DFT results

1. gallium antimonide (GaSb) (space group #71): DFT-r2SCAN electronic density of states near the Fermi level (within about 0.2 eV) 0.347 states/eV per atom, average Fermi velocity 13.12 10⁵ m/s
2. alumina (Al₂O₃) (space group #148): SevenNet-0 (machine-learned potential) c44 87.24 GPa, polycrystalline Poisson's ratio ν (Hill average) 0.238, speed of sound (longitudinal, polycrystalline) 9.675 km s⁻¹, isotropic aggregate VS 5.676 km s⁻¹, ΘD (elastic) 895.0 K [measured: Al2O3 (R-3c): transverse speed of sound = 6.373 km/s (polycrystal, 298 K, ultrasonic interferometry); Al2O3 (phase not stated): Poisson's ratio = 0.24 (ceramic, 293 K, >99% alumina); Al2O3 (sapphire, R-3c): longitudinal speed of sound = 11000 m/s, or 11 km/s (average value); Al2O3 (α, R-3c): Debye temperature = 1045 K (calorimetric, from low-temperature specific heat)]